First-principles data

[r2SCAN+U] monoclinic K14Fe4O13 (space group P21/c, no. 14): V/N = 19 Å3/atom [observed: volume = 18.75 Å³/atom (diffraction)]
[DFT-r2SCAN] orthorhombic Li7B18Cl (space group Amm2, no. 38): V/N = 9 Å3/atom
[DFT-r2SCAN] orthorhombic K2Bi(IO3)5 (space group Aem2, no. 39): pressure coefficient of the band gap dE_g/dP = -67.2 meV/GPa, calculated dE_g/d ln V = 2.09 eV, calculated volume deformation potential of the minimum direct band gap = 2.27 eV, bulk modulus = 31.1 GPa
[DFT-r2SCAN] monoclinic CeTaO4Br (space group C2/m, no. 12): enthalpy of formation = -3.0 eV per atom